crystal; symmetry; case; theory; volume [Å³ per atom]; measured
Tl₃LaO₆; P2₁/m; -; r2SCAN; 14; -
PuNi₂Si₂; I4/mmm; -; r2SCAN; 15; -
AgIr(SO₄)₂; C2/m; -; HSE06; 13; -
Mn₄Ru₃Ga₂; P1̄; -; r2SCAN; 14; -
LaAlGe₂O₇; P2₁/c; -; r2SCAN; 12; -
CuMgInTe₃; I4̄2d; -; HSE06; 32; -
AgHf14ZrO32; P1; -; r2SCAN; 12; -
SrGa; R3̄m; -; r2SCAN+rVV10; 34; -
C₅H₈O₄; P2₁/c; -; r2SCAN+rVV10; 9; volume 9.66 Å³/atom (90 K, diffraction)
ZrCu₂P₂; P3̄m1; -; r2SCAN; 15; -
MnGa₇Al₂₄N₃₂; Cm; -; r2SCANh; 11; -
beta-BiFeO₃; -; -; r2SCAN+U+rVV10; 12; BiFeO3 (R3c): volume 12.40 Å³/atom (10 K, diffraction)
rock-salt MgS; Fm3̄m; -; HSE06; 18; volume 17.61 Å³/atom (diffraction)
Fe5Ga2Ge; I4/mmm; -; r2SCAN; 13; -
delafossite YCuO₂; R3̄m; -; r2SCAN+rVV10; 15; -
ScTi₂N₂; C2/m; -; r2SCAN; 12; -
Li6ZnO4; P42/nmc; -; r2SCAN+rVV10; 9; -
Mg₂VO₃; I4/mmm; -; HSE06; 10; -
Ba₂Ni₂Rh; P3̄m1; -; r2SCAN; 30; -
BaPt₅Si₁₂; C2/m; -; r2SCAN; 17; -
ScCo₄Zn₈; I4/mmm; -; r2SCAN; 14; -
Cd₆PdO₈; Fm3̄m; -; r2SCAN+rVV10; 13; -
HgBeTe₂; I4̄2d; -; r2SCAN; 28; -
HfZr₃; P6̄m2; -; r2SCAN; 23; -
Ge2As2Se5; P-3m1; -; vdW-DF-cx; 22; -
Ta4MoSb4; I4/m; -; r2SCAN; 21; -
TaBe2; Fd-3m; no spin; r2SCAN; 11; -
ReTeSe; P1̄; -; r2SCAN; 25; -
Na₂CdSnS₄; I4̄; -; r2SCAN; 27; -
Sr₂RuN₂; I4/mmm; -; r2SCAN+rVV10; 19; -
Pr₂UN₃; C2/m; -; r2SCAN+rVV10; 16; -
Mg2Rh3Si; P63/mmc; -; r2SCAN; 15; -